Simulation summary

Task: estimate the DFT-r2SCAN result for Be6SiC4 in P-42m.
Answer: mean atomic volume 7.5 Å³/atom

Task: estimate the DFT-r2SCAN result for ZnAl2S4 (zinc thioaluminate) in I-4.
Answer: net spin moment 0.00 μ_B/atom

Q: What does r2SCAN+rVV10 give for Sn2BaIF5 in Pmma?
A: The enthalpy of formation is -2.78 eV/atom.

Q: What does r2SCAN+rVV10 give for RbOH·H2O in Cmc21?
A: The calculated minimum direct energy gap is 5.17 eV.

Q: What does r2SCAN+rVV10 give for SnHgK2Te4 in I-42m?
A: The modulus of rigidity (G) is 12.8 GPa and the tensile modulus is 32 GPa.

Q: What does G₀W₀@r2SCAN (with r2SCAN's spin-orbit coupling added) give for CsLiHgS2 in I-4m2?
A: The minimum vertical band gap from one-shot GW with spin-orbit coupling is 2.70 eV and the calculated minimum direct gap minus fundamental gap from G0W0 with spin-orbit coupling is 0.00 eV.

Task: estimate the DFT-r2SCAN result for SbXeF9 in P1.
Answer: density ρ 3.96 g/cm³, decomposition energy (negative if stable) 48 meV per atom and cohesive energy E_c 2.57 eV/atom
Experiment gives SbXeF9 (monoclinic, P21/c) a density of 3.92 g/cm³.

Task: estimate the r2SCAN+U result for Y2Cr3O12 (yttrium chromate(VI)) in R32.
Answer: net spin moment 0.00 μ_B/atom

Q: What does DFT-r2SCAN give for BeLiN in P21/c?
A: The mean atomic volume is 7.9 Å³/atom.
Experiment gives BeLiN (P21/c) a volume of 8.58 Å³/atom (diffraction).

Q: What does r2SCAN+U+rVV10 give for distorted infinite-layer FeCaO2?
A: The enthalpy of formation is -2.36 eV/atom.

Task: estimate the r2SCANh result for BaPb2WO6 in R3.
Answer: net spin moment 0.00 μ_B/atom

Task: estimate the PBEsol+DMFT at 600 K result for VCl3 (vanadium(III) chloride) in R-3 (double counting: following, kelvin: 600).
Answer: relative spectral weight of the magnetic ions at the poorer edge of that gap 81 %